Calculated properties

* hexagonal ZrCo$_{7}$ (P$\bar{6}$m2): MACE-MPA-0 (machine-learned potential) frequency of the lowest Γ-point optical mode (negative values denote imaginary frequencies) 71.31 cm⁻¹
* tetragonal PdPtSi$_{2}$ (P4mm): MACE-MPA-0 (machine-learned potential) cell volume per atom 14.3 Å³ per atom
* Mg2TiO4 (Imma), at 16 GPa: DFT-HSE06 theoretical min. direct gap 5.258 eV
* C20H20F6O4PS12 (P-1): HSE06+D3(BJ) cell volume per atom 11.7 Å³ per atom; vs observed: volume 12.20 Å³/atom (293 K, diffraction)
* tetragonal P (P4$_{2}$/mnm): vdW-DF3-opt2 E − E(Pa$\bar{3}$) -436.2 meV/atom
* C18H19Br2FeN6O3S2 (Cc): DFT (LDA) net magnetization 0.10 Bohr magnetons per atom
* wurtzite ZnTe (P6$_{3}$mc), uniaxially strained by +2% along [11$\bar{2}$0], zero transverse strain: HSE12s electron effective mass 0.12 m₀; vs observed: unstrained ZnTe (F-43m): electron mass 0.13 m_e
* orthorhombic MnFe$_{5}$PtCo (Amm2): PBEsol+SOC net magnetization 2.23 Bohr magnetons per atom
* KNiO6I (P312): DFT-PBEsol lattice parameter along the a axis 4.972 Å, lattice constant c 6.042 Å, calculated density 4.116 g cm⁻³, average nearest-neighbor distance 1.969 Å
* cubic TaRuPd$_{4}$ (F$\bar{4}$3m), lattice fixed to that of TaRuNi$_{4}$: DFT-PBEsol Poisson's ratio (Hill) 0.345, polycrystalline P-wave velocity 7.798 km/s, S-wave velocity of the polycrystalline material 3.792 km/s, Debye characteristic temperature from elastic data 557.0 K
* triclinic Al2SSeTe (P1), P1-type order, 52% pairs of dissimilar atoms: DFT-r2SCAN energy at which optical absorption first reaches 10 per micrometre 3.541 eV, reflectance (589 nm) 20.24 %, refractive index at 589 nm 2.636, imaginary refractive index (589 nm) 0.000, refractive index at 193 nm 2.124, imaginary refractive index (193 nm) 2.057
* Mg3Nb2Se8 (C2/m): DFT-HSE06 E$_{f}$ -0.93 eV/atom
* tetragonal CO$_{2}$ (P4$_{2}$/mnm), at p = 0.5 GPa: HSE06+D3 electron effective mass 0.70 m₀
* Co (R-3m): DFT-PBEsol cell volume per atom 10.3 Å³ per atom; vs observed: Co (Fm-3m): volume 11.13 Å³/atom (291 K, diffraction)
* triclinic BaAg$_{2}$SiS$_{3}$Se (P1): MACE-MPA-0 (machine-learned potential) isotropic shear modulus μ (Hill approximation) 15.82 GPa, Hill Young's modulus E$_{H}$ 41.48 GPa, Poisson's ratio (Hill) 0.311, polycrystalline P-wave velocity 3.491 km/s, S-wave velocity of the polycrystalline material 1.827 km/s, Debye characteristic temperature from elastic data 209.8 K
* hexagonal SiO$_{2}$ (P6$_{3}$22), uniaxially strained by -2.4% along [0001], zero transverse strain: rigid-ion Morse (force field) (remark: doubtful) strain-induced change in total energy 7.191 meV/atom, σ (uniaxial, tension positive) -5.510 GPa